DFT results

formula, space group, case, method, remark, bulk elastic modulus [GPa], observed
ZnMg5Se4Te2, P3m1, -, PBEsol, -, 45, -
Sc3Te4, C2/m, -, PET-OMat-S (machine-learned potential), -, 42, -
V2Al, I4/mmm, on the lattice of Nb2Al, PBEsol, -, 55, -
Sr2RhCoN, P4/mmm, -, MACE-MPA-0 (machine-learned potential), -, 56, -
WPd9Au2, I4/mmm, -, MACE-MPA-0 (machine-learned potential), -, 168, -
FeN, I4/mmm, -, PET-OMat-S (machine-learned potential), -, 216, "FeN (P63/mmc): bulk modulus 185 GPa (single crystal, single-crystal synchrotron XRD in a diamond anvil cell)"
Mn2Hf3Si4, C2/m, -, PET-OMat-S (machine-learned potential), -, 163, -
Hf2TiMoN2, Amm2, -, PET-OMat-S (machine-learned potential), -, 213, -
RhPdIn2, P4/mmm, "initial structure: P4/mmm, variant 1", PBEsol, -, 157, -
Sc3Sb2Te, P-3m1, -, r2SCAN, -, 68, -
La2S2HF, P-6m2, on the lattice of La2Se2HF, r2SCAN, -, 63, -
ZrCu4Cd, F-43m, -, MACE-MPA-0 (machine-learned potential), -, 125, -
Ti6Ga2O, Fm-3m, -, HSE06, -, 151, -
KAuCdS2, P2/c, with the lattice vectors of KAuCdSe2, PBEsol, -, 13, -
AgPd4Sn, F-43m, with the lattice vectors of AgCu4Sn, SevenNet-l3i5 (machine-learned potential), -, 388, -
NbRu2Li, Fm-3m, with the lattice vectors of NbRu2Zn, PET-OMat-S (machine-learned potential), -, 155, -
AgAuZnSiTe4, I-4, -, r2SCAN, -, 51, -
Mo3Si2, P4/mbm, -, PET-OMat-S (machine-learned potential), -, 215, -
Zr3Ni4Ge2Si2, Immm, -, PBEsol, -, 177, -
V2GaC, R-3m, -, PET-MAD-S 1.6 (machine-learned potential), -, 149, -
Ba2SbBr, R-3m, -, PBEsol+D3(BJ), -, 29, -
Ti2Nb2FeAl7, Imm2, -, PET-OMat-S (machine-learned potential), -, 120, -
Nb2Ni3Si4, P-3m1, -, MACE-MPA-0 (machine-learned potential), -, 169, -
VCr2MgB4, Pmmm, -, SevenNet-l3i5 (machine-learned potential), -, 154, -
MnAgGa2Te4, I-42m, -, PET-OMat-S (machine-learned potential), -, 35, -
Cr5Co, Cmmm, -, r2SCAN, doubtful, 136, -
Ba2Zr2S5, P4/mmm, -, PBEsol, -, 64, -
MgLa2CoAu, P4/mmm, -, MACE-MPA-0 (machine-learned potential), -, 43, -
Mn3Pb, Pm-3m, -, r2SCAN, not the ground state, 65, -
FeSiAl, I4mm, -, PET-OMat-S (machine-learned potential), -, 135, -
BaSeI, Immm, -, PET-MAD-S 1.6 (machine-learned potential), -, 18, -
Ti5Fe4Ni, P4/mmm, -, r2SCAN, -, 199, -